Calculated properties

* CdHgZn3Te5 [Cc]: DFT (PBEsol) density 6.316 g/cm3, average nearest-neighbor distance ⟨d_NN⟩ 2.660 Å, a-axis length 7.638 Å, length of lattice vector b 21.98 Å, length of lattice vector c 7.638 Å, β angle of the conventional unit cell 109.8 °
* InNbC2 [P3m1, no. 156], ordering with P3m1 symmetry, 12% of pairs unlike: DFT (PBEsol) density 6.507 g/cm3, average nearest-neighbor distance ⟨d_NN⟩ 2.106 Å, a-axis length 3.616 Å, length of lattice vector c 20.89 Å
* TiNbN2 [Pmm2, no. 25]: DFT (PBEsol) density 6.942 g/cm3, average nearest-neighbor distance ⟨d_NN⟩ 2.164 Å, a-axis length 2.768 Å, length of lattice vector b 2.899 Å, length of lattice vector c 5.030 Å, Nb-site bond length averaged over the 6 nearest neighbours 2.187 Å
* CoTiSn [P63/mmc, no. 194]: DFT (PBE) density 7.961 g/cm3, average nearest-neighbor distance ⟨d_NN⟩ 2.628 Å, a-axis length 4.431 Å, length of lattice vector c 5.532 Å, Co-site bond length averaged over the 11 nearest neighbours 2.787 Å
* AuCu3-type YSn3 [Pm-3m]: DFT (PBE) density 7.009 g/cm3, average nearest-neighbor distance ⟨d_NN⟩ 3.341 Å, a-axis length 4.724 Å, Y-site bond length averaged over the 12 nearest neighbours 3.341 Å; vs measured: a = 4.667 Å (experimental value quoted from Kawashima et al.)
* o-HfO2 [Pca21, no. 29]: DFT (PBE) density 10.23 g/cm3, average nearest-neighbor distance ⟨d_NN⟩ 2.076 Å, a-axis length 5.288 Å, length of lattice vector b 5.069 Å, length of lattice vector c 5.100 Å, shortest Hf–X distance (X any atom) 2.048 Å; vs measured: HfO2 (tetragonal, P42/nmc): density 10.01 g/cm³ (theoretical density)
* CaAl2ZrO6 [R32, no. 155]: DFT (PBE) density 4.615 g/cm3, average nearest-neighbor distance ⟨d_NN⟩ 1.951 Å, a-axis length 5.254 Å, length of lattice vector c 12.70 Å, Ca-site bond length averaged over the 3 nearest neighbours 2.251 Å
* NaCaBO3 [C2/c, no. 15]: r2SCAN meta-GGA density 2.764 g/cm3, average nearest-neighbor distance ⟨d_NN⟩ 1.728 Å, a-axis length 5.098 Å, length of lattice vector b 9.514 Å, length of lattice vector c 6.198 Å, β angle of the conventional unit cell 103.0 °
* Zr3VN4 [Pm-3m, no. 221], (001) plane strained biaxially by -0.5%: DFT (PBE) density 6.896 g/cm3, average nearest-neighbor distance ⟨d_NN⟩ 2.249 Å, smallest first-neighbour distance of vanadium 2.249 Å, longest V–neighbour distance in the first coordination sphere 2.265 Å, out-of-plane strain ε_⊥ for the (001) orientation 0.199 %
* GaAlN2 [P3m1, no. 156], ordering with P3m1 symmetry, 17% of pairs unlike: DFT (PBEsol) density 4.744 g/cm3, average nearest-neighbor distance ⟨d_NN⟩ 1.912 Å, a-axis length 3.147 Å, length of lattice vector c 15.27 Å
* γ-Si3N4 [Fd-3m, no. 227], (110) plane strained biaxially by +1.6%: r2SCAN meta-GGA density 3.924 g/cm3, average nearest-neighbor distance ⟨d_NN⟩ 1.818 Å, smallest first-neighbour distance of silicon 1.781 Å, longest Si–neighbour distance in the first coordination sphere 1.905 Å, out-of-plane strain ε_⊥ for the (110) orientation -0.436 %; vs measured: unstrained Si3N4 (γ (cubic spinel), Fd-3m): density 4.012 g/cm³ (polycrystal)
* TaCuAl2 [I-4m2, no. 119]: DFT (PBEsol) density 8.367 g/cm3, average nearest-neighbor distance ⟨d_NN⟩ 2.641 Å, a-axis length 3.736 Å, length of lattice vector c 8.489 Å, Cu-site bond length averaged over the 12 nearest neighbours 2.765 Å
* HfZrO4 [P21/c, no. 14]: DFT (PBE) density 7.144 g/cm3, average nearest-neighbor distance ⟨d_NN⟩ 2.106 Å, a-axis length 5.868 Å, length of lattice vector b 4.887 Å, length of lattice vector c 5.867 Å, β angle of the conventional unit cell 112.8 °
* BaSrZr2S6 [P-6m2, no. 187]: DFT (PBEsol) density 4.157 g/cm3, average nearest-neighbor distance ⟨d_NN⟩ 2.702 Å, a-axis length 6.714 Å, length of lattice vector c 6.137 Å, Zr-site bond length averaged over the 6 nearest neighbours 2.538 Å
* Fe3CoB2 [Fmm2, no. 42]: DFT (PBEsol) density 8.025 g/cm3, average nearest-neighbor distance ⟨d_NN⟩ 2.109 Å, a-axis length 4.151 Å, length of lattice vector b 6.997 Å, length of lattice vector c 7.070 Å, Co-site bond length averaged over the 15 nearest neighbours 2.446 Å
* Ga2B2N3As [Pmm2]: rVV10 density 3.896 g/cm3, average nearest-neighbor distance ⟨d_NN⟩ 1.728 Å, a-axis length 3.102 Å, length of lattice vector b 7.036 Å, length of lattice vector c 5.429 Å, Ga-site bond length averaged over the 3 nearest neighbours 1.800 Å
* IrSi [P213, no. 198]: DFT (PBE) density 13.49 g/cm3, average nearest-neighbor distance ⟨d_NN⟩ 2.482 Å, a-axis length 4.770 Å, Ir-site bond length averaged over the 13 nearest neighbours 2.748 Å; vs measured: IrSi (Pnma): density 13.1 g/cm³
* AlPN2 [P-6m2, no. 187]: PBE+D3(BJ) density 2.933 g/cm3, average nearest-neighbor distance ⟨d_NN⟩ 1.814 Å, a-axis length 3.142 Å, length of lattice vector c 5.691 Å, P-site bond length averaged over the 3 nearest neighbours 1.814 Å
* La2Rh2Li [P4/mbm]: r2SCAN meta-GGA density 7.061 g/cm3, average nearest-neighbor distance ⟨d_NN⟩ 2.914 Å, a-axis length 7.771 Å, length of lattice vector c 3.821 Å, Li-site bond length averaged over the 4 nearest neighbours 3.003 Å
* L10 NiFe [P4/mmm], started as Cmmm: DFT (PBEsol) density 8.829 g/cm3, average nearest-neighbor distance ⟨d_NN⟩ 2.473 Å, a-axis length 2.473 Å, length of lattice vector c 3.523 Å, shortest Ni–X distance (X any atom) 2.473 Å; vs measured: a = 2.533, c = 3.582 Å (tetrataenite, tetraauricupride type, primitive tetragonal cell, Z=1); NiFe (tetrataenite, P4/mmm): density 8.275 g/cm³ (calculated from cell)
* In2Se2HI [Pmm2]: PBE+D3(BJ) density 6.271 g/cm3, average nearest-neighbor distance ⟨d_NN⟩ 2.511 Å, a-axis length 3.762 Å, length of lattice vector b 3.859 Å, length of lattice vector c 9.401 Å, average distance from the In site to its first coordination shell 2.205 Å
* Au2PbPBi [Amm2]: DFT (PBE) density 9.680 g/cm3, average nearest-neighbor distance ⟨d_NN⟩ 2.543 Å, a-axis length 12.30 Å, length of lattice vector b 3.756 Å, length of lattice vector c 12.49 Å, Bi-site bond length averaged over the 4 nearest neighbours 2.697 Å
* Bi2LuAlO6 [R3, no. 146]: DFT (PBE) density 7.317 g/cm3, average nearest-neighbor distance ⟨d_NN⟩ 2.016 Å, a-axis length 5.409 Å, length of lattice vector c 19.24 Å, Bi-site bond length averaged over the 6 nearest neighbours 2.874 Å
* SnSi5 [P3m1]: DFT (PBEsol) density 3.233 g/cm3, average nearest-neighbor distance ⟨d_NN⟩ 2.384 Å, a-axis length 3.966 Å, length of lattice vector c 9.769 Å, Sn-site bond length averaged over the 4 nearest neighbours 2.527 Å